{"compound": "cubic iron", "space_group": "No. 229", "system": "initial structure: Fmmm", "method": "SevenNet-l3i5 (machine-learned potential)", "Hill-averaged shear modulus GH [GPa]": 56.68, "Young's modulus (Voigt–Reuss–Hill average) [GPa]": 143.7, "c11 [GPa]": 134.7, "c12 [GPa]": 87.32, "c44 [GPa]": 100.2, "energy relative to bcc [meV/atom]": 0.01, "expt.": "shear modulus = 82.2 GPa (averaged from the elastic constants by Kröner's method, at room temperature, by resonant ultrasound spectroscopy, on a single crystal), Young's modulus = 211.4 GPa (bcc), C11 = 237 GPa (α, single crystal), C12 = 141 GPa (α, bcc, single crystal, 298 K), C44 = 116.4 GPa (bcc, single crystal, 298 K)"}
{"compound": "MoPb2", "space_group": "P6222", "method": "DFT (LDA)", "Hill-averaged shear modulus GH [GPa]": 53.33, "Young's modulus (Voigt–Reuss–Hill average) [GPa]": 138.6, "c11 [GPa]": 168.8, "c12 [GPa]": 73.21, "c13 [GPa]": 83.40, "c33 [GPa]": 237.0}
{"compound": "tetragonal Ni3Co3Cu2", "space_group": "No. 99", "method": "EAM (force field)", "Hill-averaged shear modulus GH [GPa]": 72.21, "Young's modulus (Voigt–Reuss–Hill average) [GPa]": 189.5, "c11 [GPa]": 220.2, "c12 [GPa]": 142.0, "c13 [GPa]": 142.0, "c33 [GPa]": 219.9}
{"compound": "TbIrSi2", "space_group": "Immm", "method": "PET-OMat-S (machine-learned potential)", "Hill-averaged shear modulus GH [GPa]": 69.49, "Young's modulus (Voigt–Reuss–Hill average) [GPa]": 178.7, "Poisson's ratio (Voigt–Reuss–Hill average)": 0.286, "longitudinal wave velocity of the polycrystalline aggregate [km/s]": 4.958, "polycrystalline transverse sound velocity [km/s]": 2.716, "Debye characteristic temperature from elastic data [K]": 344.3}
{"compound": "BiSbSe3", "space_group": "R3m", "method": "PET-OMat-S+D3(BJ) (machine-learned potential)", "Hill-averaged shear modulus GH [GPa]": 19.21, "Young's modulus (Voigt–Reuss–Hill average) [GPa]": 49.48, "c11 [GPa]": 76.93, "c12 [GPa]": 24.95, "c13 [GPa]": 26.25, "c33 [GPa]": 48.85}
{"compound": "cubic Zr2SrBaO6", "space_group": "No. 225", "method": "DFT (LDA)", "Hill-averaged shear modulus GH [GPa]": 102.7, "Young's modulus (Voigt–Reuss–Hill average) [GPa]": 257.8, "c11 [GPa]": 359.5, "c12 [GPa]": 83.90, "c44 [GPa]": 84.16}
{"compound": "cubic strontium manganite", "system": "at a pressure of 4.5 GPa", "method": "MACE-MPA-0 (machine-learned potential)", "Hill-averaged shear modulus GH [GPa]": 93.58, "Young's modulus (Voigt–Reuss–Hill average) [GPa]": 231.3, "c11 [GPa]": 259.8, "c12 [GPa]": 88.88, "c44 [GPa]": 99.44, "Poisson's ratio (Voigt–Reuss–Hill average)": 0.236}
{"compound": "trigonal Hg6SeS2Te3", "space_group": "No. 157", "method": "Stillinger-Weber (force field)", "Hill-averaged shear modulus GH [GPa]": 16.19, "Young's modulus (Voigt–Reuss–Hill average) [GPa]": 43.76, "c11 [GPa]": 69.34, "c12 [GPa]": 39.06, "c13 [GPa]": 36.86, "c33 [GPa]": 79.14}